RbLiF2 (C2/c): theory against experiment

Volume. Calculations give 16.59 Å³/atom with DFT-PBE, 16.49 Å³/atom with PET-OMat-S (machine-learned potential), 15.53 Å³/atom with DFT-PBEsol, 15.31 Å³/atom with r²SCAN0, 15.56 Å³/atom with PET-MAD-S 1.6 (machine-learned potential), 16.68 Å³/atom with SevenNet-l3i5 (machine-learned potential), 16.94 Å³/atom with MACE-MPA-0 (machine-learned potential), 15.62 Å³/atom with the RPA on the volume (on PBEsol's orbitals) and 15.56 Å³/atom with DFT-r2SCAN. Experiment gives 15.92 Å³/atom (diffraction).